Computed values

We ran r2SCAN on LiNiSbO4 (space group Imma, No. 74) and found that its magnetic moment is 0.00 Bohr magnetons per atom. We ran r2SCAN on Zn2InCrO5 (space group P63/mmc, No. 194) and found that its magnetic moment is 0.33 Bohr magnetons per atom. When FePtNi2 (space group P-6m2, No. 187) (ε = +2.4% along [1-100], all other strain components zero) is calculated with AM05, the magnetic moment is 1.06 Bohr magnetons per atom. When Co3PdFe3 (space group R3, No. 146) is calculated with PBEsol, the magnetic moment is 1.89 Bohr magnetons per atom. We ran PBEsol on Ag7MnAs4 (space group P-42m, No. 111) and found that its magnetic moment is 0.25 Bohr magnetons per atom. When MnFeNi6 (space group P4/mmm, No. 123) (biaxially strained by +3.6% in the (110) plane) is calculated with PBE, the magnetic moment is 1.27 Bohr magnetons per atom. When Fe6CuSn4 (space group R-3m, No. 166) (at 10 gigapascals) is calculated with PBEsol, the magnetic moment is 1.08 Bohr magnetons per atom. Measurements on LaCo2P2 (I4/mmm) find a saturation moment per atom of 0.16 μB. When ThCr2Si2-type LaCo2P2 is calculated with PBEsol, the magnetic moment is 0.17 Bohr magnetons per atom. We ran PBE+U on CsGdF4 (space group Pnma, No. 62) and found that its magnetic moment is 1.17 Bohr magnetons per atom. When TiCoCu2 (space group Pmmm, No. 47) is calculated with WC, the magnetic moment is 0.09 Bohr magnetons per atom. When Ni2TlGaO5 (space group Cmcm, No. 63) is calculated with PBE+U, the magnetic moment is 0.00 Bohr magnetons per atom. We ran HSE06 on Na2CoGeO4 (space group Pmn21) (spins ferromagnetic) and found that its magnetic moment is 0.38 Bohr magnetons per atom. When MoCoNi (space group I4mm, No. 107) is calculated with LDA, the magnetic moment is 0.26 Bohr magnetons per atom. When Mn2SbCl (space group P-6m2) is calculated with PBE, the magnetic moment is 0.00 Bohr magnetons per atom. As measured, DyAl2 (Fd-3m) has a saturation moment per atom of 3.21 μB (C15). When DyAl2 (space group Fd-3m) is calculated with PBEsol, the magnetic moment is 1.62 Bohr magnetons per atom. When Ta4CrGe2Si (space group I4/mcm) is calculated with PBE, the magnetic moment is 0.00 Bohr magnetons per atom. When FeSbO4 (space group F222, No. 22) (biaxially strained by +2.4% in the (100) plane) is calculated with LDA+U, the magnetic moment is 0.00 Bohr magnetons per atom. We ran RPBE on NiCu (space group Pm-3m, No. 221) and found that its magnetic moment is 0.09 Bohr magnetons per atom. We ran PBE on CrNiTe2 (space group P-3m1) (-3% uniaxial strain along [11-20]) and found that its magnetic moment is 0.65 Bohr magnetons per atom. We ran LDA on FeS (space group P63/mmc, No. 194) (remark: doubtful) and found that its magnetic moment is 0.00 Bohr magnetons per atom. Experiment gives unstrained ScFe2 (P63/mmc) a net moment of 0.967 μB/atom (at 4.2 K, by magnetometry). When C14 ScFe2 (biaxially strained by +2% in the (0001) plane, cell otherwise fixed) is calculated with LDA, the magnetic moment is 0.77 Bohr magnetons per atom. When MnO2 (space group Fd-3m) is calculated with PBE+rVV10L, the magnetic moment is 1.00 Bohr magnetons per atom. We ran PBE on Fe2RuPd (space group Pmmm) (on the lattice of Fe2CoPd) and found that its magnetic moment is 1.28 Bohr magnetons per atom. When TiSTe (space group P-6m2, No. 187) is calculated with LDA, the magnetic moment is 0.01 Bohr magnetons per atom. When Ag4Cr3NiO8 (space group P2/m, No. 10) is calculated with r2SCAN, the magnetic moment is 0.62 Bohr magnetons per atom. We ran PBEsol on TiVO4 (space group R-3m, No. 166) (lattice parameters set to TiZrO4 values) and found that its magnetic moment is 0.17 Bohr magnetons per atom. As measured, unstrained VBO3 (R-3c) has a saturation moment per atom of 0.362 μB (single crystal, static magnetisation). We ran SCAN on calcite-type VBO3 (space group R-3c) (-1% biaxial strain in the (0001) plane) and found that its magnetic moment is 0.40 Bohr magnetons per atom. We ran PBE+U on Ag4Cr2O5 (space group Fddd, No. 70) and found that its magnetic moment is 0.00 Bohr magnetons per atom. We ran WC on MnS (space group P63/mmc) (at 6 GPa) and found that its magnetic moment is 0.00 Bohr magnetons per atom. We ran r2SCAN on YAgVO4 (space group P4/nmm, No. 129) and found that its magnetic moment is 0.04 Bohr magnetons per atom. When CoNiPCl (space group P3m1, No. 156) is calculated with PBE, the magnetic moment is 0.48 Bohr magnetons per atom. When AgMnOF3 (space group P21, No. 4) is calculated with PBE+U, the magnetic moment is 0.50 Bohr magnetons per atom.